## TiCrH [Amm2]
PBE results
near-Fermi-level density of states (DOS, window half-width ≈ 0.2 eV): 0.766 states/eV per atom
average electron speed at the Fermi level: 3.478 10⁵ m/s

## NbWB4 [P-6m2], neutral B vacancy (site 2 of 6), 48-atom cell
PBE results
near-Fermi-level density of states (DOS, window half-width ≈ 0.4 eV): 0.273 states/eV per atom

## ScTaGe4 [F222]
PBE results
a-axis length: 5.180 Å
lattice parameter b: 8.844 Å
cell parameter along the c axis: 9.028 Å
density: 8.293 g/cm³
mean nearest-neighbour distance: 2.698 Å
mean bond length at the Ge site for 10-fold coordination: 2.862 Å

## CuAlTi2O6 [R3], neutral missing O atom (site 1 of 2), 40-atom simulation cell
r²SCAN results
theoretical width of the largest electronic gap close to EF: 1.027 eV
theoretical gap between the highest occupied and lowest unoccupied levels: 1.027 eV

## Mg2ZnO3 (010) surface [C2/m], thickness t = 4.5 Å
PBE results
mean nearest-neighbour distance: 2.034 Å
separation of the film's two opposite outermost atomic planes: 2.905 Å
shortest interatomic contact: 2.009 Å

## B3 zinc(II) oxide (110) surface, thickness t = 4.8 Å
SevenNet-0+D3(BJ) (machine-learned potential) results
specific surface energy: 1.18 J/m²

## Sn4GeC3 [P-43m]
r²SCAN results
bulk modulus: 103 GPa

## SnGeS2 [Pmc2_1], two-dimensional crystal, 3 layers thick
LDA results
remark: doubtful
electron affinity χ: 3.57 eV

## NbCo3 [P63/mmc]
PET-OMat-S (machine-learned potential) results
cell volume per atom: 12.1 Å³ per atom

## HfC [I4/mmm]
r²SCAN results
near-Fermi-level density of states (DOS, window half-width ≈ 0.4 eV): 0.124 states/eV per atom

## BiSb3Se2Te4 [P1]
HSE06 results
theoretical width of the largest electronic gap close to EF: 0.364 eV
theoretical gap between the highest occupied and lowest unoccupied levels: 0.364 eV

## zirconium titanate (001) surface [P2_1], thickness t = 15.4 Å
MACE-MPA-0 (machine-learned potential) results
specific surface energy: 2.08 J/m²

## Li2SnN2 (10-11) surface [P-3m1], thickness t = 7.5 Å
HSE06@PBE results
theoretical electronic band gap: 1.95 eV

## CoCu4 (100) surface [C2/m], thickness t = 11.0 Å
PBEsol results
vacuum work function: 4.75 eV

## W2Mo2Se3Te5 [Pm], Bi on the Te site (site 3 of 5), 1 out of 10
PBE+D3(BJ) results
near-Fermi-level density of states (DOS, window half-width ≈ 0.4 eV): 0.378 states/eV per atom

## Mg2SnPCl3 [P4/mmm], S on the P site, 1 out of 4
LDA results
near-Fermi-level density of states (DOS, window half-width ≈ 0.4 eV): 0.142 states/eV per atom

## fcc metallic lithium (001) surface, thickness t = 10.8 Å
PBEsol results
specific surface energy: 0.51 J/m²

## InGaPAs [P3m1]
HSE06 results
theoretical width of the largest electronic gap close to EF: 0.691 eV
theoretical gap between the highest occupied and lowest unoccupied levels: 0.691 eV

## Mo2Co2Ni [I4/mmm], Ga on the Co site, 1 out of 10
PBEsol results
a-axis length: 2.597 Å
cell parameter along the c axis: 18.44 Å
average bond length at the dopant site (12 nearest neighbors): 2.598 Å
volume change per atom: 0.929 %

## Cu7Ni [Fm-3m], neutral missing Cu atom (next to 12 Cu), 32-atom simulation cell
SCAN results
near-Fermi-level density of states (DOS, window half-width ≈ 0.4 eV): 0.366 states/eV per atom

## Bi4Sb2STe8 [C2/m]
rVV10 results
heat of formation: -0.22 eV atom⁻¹

## B1 cadmium(II) oxide, neutral Cu at an interstitial site, supercell size: 32 atoms, chemical potential limit: Cd-rich
PET-OMat-S (machine-learned potential) results
defect formation energy: 2.66 eV

## WAl5 [P6_322], Ga on the Al site (site 2 of 3), 1 out of 30
PBE results
a-axis length: 4.915 Å
cell parameter along the c axis: 8.875 Å
average bond length at the dopant site (12 nearest neighbors): 2.798 Å
volume change per atom: 0.059 %

## HfTi2NbN4 (010) surface [C2/m], thickness t = 7.6 Å
r2SCAN+SOC results
near-Fermi-level density of states (DOS, window half-width ≈ 0.2 eV): 0.548 states/eV per atom

## perovskite CaNiH3
PBEsol results
a-axis length: 3.480 Å
density: 4.010 g/cm³
mean nearest-neighbour distance: 1.884 Å
mean bond length at the Ca site for 12-fold coordination: 2.461 Å
experiment: a = 3.551 Å (diffraction)

## Ru3Ga [P63/mmc], (0001) surface, 10.8 Å film
MACE-MPA-0 (machine-learned potential) results
specific surface energy: 1.99 J/m²

## Ba2TiMoO6 [P4/mmm], neutral Ti-on-Ba antisite, 30-atom cell
LDA results
near-Fermi-level density of states (DOS, window half-width ≈ 0.4 eV): 0.394 states/eV per atom

## La2YNbO7 [Ama2]
r²SCAN results
cell volume per atom: 14.3 Å³ per atom

## Mg3HgSTe3 (11-20) surface [P3m1], thickness t = 6.7 Å
PW91 results
valence band maximum below the vacuum level: 5.40 eV

## Mg8ZnCdO10 [C2/m]
PBEsol results
heat of formation: -2.48 eV atom⁻¹

## GaSbTe3, sheet
PBE results
remark: doubtful
vacuum work function: 4.83 eV

## Ga3Al2As4Sb [Imm2]
PBE0 results
theoretical lowest direct bandgap: 1.786 eV